[r2SCAN meta-GGA] HfNb2N3 in I4/mmm: density of states within about 0.2 eV of the Fermi level = 0.314 states/eV per atom, Drude plasma energy (mean over directions) = 7.408 eV, Drude plasma energy (in the basal plane) = 9.030 eV, Drude plasma energy (along c) = 1.252 eV, resistivity times mean free path, ρλ (mean over directions) = 8.308 10⁻¹⁶ Ω m², resistivity times mean free path, ρλ (in the basal plane) = 5.598 10⁻¹⁶ Ω m²
[rVV10] boron nitride in P-6m2, initialized in the WC-type phase: formation energy = 1.35 eV per atom [measured: BN (P63/mmc): formation enthalpy = -250 kJ/mol (298 K, NIST-JANAF thermochemical tables)]